r²SCAN+SOC predicts that YSc3Al2N6 (space group P2/m) has a conduction-band effective mass of 0.28 m₀.
HSEsol predicts that Ga2 Mg2 Se5 (space group No. 164) (on the lattice of Mg2Al2Se5) has a calculated minimum direct energy gap of 1.374 eV.
PET-MAD-S 1.6 (machine-learned potential) gives Na2 O1 (space group No. 136) a mean atomic volume of 16.3 A^3/atom. As measured, Na2 O1 (Fm-3m) has a volume of 14.25 Å³/atom (diffraction).
DFT-PBEsol predicts that As2 F8 K1 Rb1 (space group No. 5) has a mean atomic volume of 18.1 A^3/atom.
MACE-MPA-0 (machine-learned potential) gives Ag1 In1 Pd1 Sc1 (space group No. 216) an elastic modulus C44 of 54.94 GPa and a Poisson's ratio (Hill) of 0.363.
WC+SOC predicts that Ca1 Pd5 (space group No. 191) (on the lattice of SrPd5) has an average DOS within approximately ±0.2 eV of the Fermi level of 0.908 states/eV per atom.
DFT (LDA) gives Br3 O1 W1 (space group No. 12) (+2% uniaxial strain along [100]) an average DOS within approximately ±0.2 eV of the Fermi level of 0.922 states/eV per atom.
PET-MAD-S 1.6 (machine-learned potential) predicts that As1 In4 N2 P1 (space group No. 25) has a mean atomic volume of 20.7 A^3/atom.
MACE-MPA-0+D3(BJ) (machine-learned potential) gives P1 S2 (space group No. 5) a minimum optical phonon frequency ω_min at the Γ point (imaginary modes negative) of 29.52 1/cm.
rVV10 gives VSe2 (space group R3m) (at 4 GPa) a minimum optical phonon frequency ω_min at the Γ point (imaginary modes negative) of 127.1 1/cm.
DFT-r2SCAN gives Li2 Rb2 Se1 Te1 (space group No. 74) a minimum optical phonon frequency ω_min at the Γ point (imaginary modes negative) of 55.11 1/cm, an average high-frequency dielectric constant of 3.932 and a long-wavelength index of refraction (isotropic average) of 1.983.
MACE-MPA-0 (machine-learned potential) gives Al1 Ir1 Mg1 Rh1 (space group No. 216) (remark: without LO-TO splitting) a highest phonon wavenumber at q = 0 (without LO–TO splitting) of 329 1/cm.
vdW-DF2 gives MgYScPt2 (space group F222) a mean atomic volume of 22.3 A^3/atom.
r²SCAN-L gives hexagonal TiB2 a mean atomic volume of 8.5 A^3/atom. Measurements on it find a volume of 8.55 Å³/atom (diffraction).
DFT-PBEsol gives Al6 Nb1 Ta1 (space group No. 123) a minimum optical phonon frequency ω_min at the Γ point (imaginary modes negative) of -176.8 1/cm.
GW (G0W0 from r²SCAN) predicts that Hf1 Rh2 Sb2 Zr1 (space group No. 160) has a calculated minimum direct energy gap of 1.968 eV.